{"formula": "Mg7HgSe6Te2", "sg": "Amm2, orthorhombic", "xc": "PBEsol", "volume [Å³/atom]": 28.1}
{"formula": "Rb2PbO3", "sg": "Cmc21", "case": "-1% biaxial strain in the (001) plane", "xc": "PET-MAD-S 1.6 (machine-learned potential)", "volume [Å³/atom]": 20.2, "experimental value": "unstrained Rb2PbO3 (Cmc21): volume 20.34 Å³/atom (diffraction)"}
{"formula": "CdZnSi2O6", "sg": "R3, rhombohedral", "case": "+2% uniaxial strain along [1-100]", "xc": "PBEsol", "volume [Å³/atom]": 9.9}
{"formula": "V3Sb2Se3", "sg": "P-62m, hexagonal", "case": "+1.2% uniaxial strain along [0001]", "xc": "PBEsol", "volume [Å³/atom]": 19.6}
{"formula": "WS3", "sg": "P6/mmm", "case": "at 2 GPa", "xc": "GFN1-xTB (tight binding)", "volume [Å³/atom]": 27.0}
{"formula": "LiCaSb", "sg": "P4/nmm, tetragonal", "xc": "r2SCAN", "volume [Å³/atom]": 25.2}
{"formula": "ordered ZnS0.5Se0.5", "sg": "P3m1, trigonal", "xc": "r2SCAN", "volume [Å³/atom]": 21.1}
{"formula": "zinc-blende silicon carbide", "xc": "PBEsol", "volume [Å³/atom]": 10.4, "experimental value": "volume 10.35 Å³/atom (diffraction)"}
{"formula": "Hf2SiN4", "sg": "Fd-3m, cubic", "case": "+1% biaxial strain in the (111) plane", "xc": "PBEsol", "volume [Å³/atom]": 11.5}
{"formula": "GaAlNAs", "sg": "P3m1, trigonal", "case": "+4.5% uniaxial strain along [1-100]", "xc": "PET-OMat-S (machine-learned potential)", "volume [Å³/atom]": 17.4}
{"formula": "Cu", "sg": "Fm-3m", "case": "at 3 GPa", "xc": "MACE-MPA-0 (machine-learned potential)", "volume [Å³/atom]": 11.8, "experimental value": "Cu (Fm-3m) at ambient pressure: volume 11.50 Å³/atom (diffraction)"}
{"formula": "InGaSeTe", "sg": "C2", "xc": "MACE-MPA-0 (machine-learned potential)", "volume [Å³/atom]": 31.2}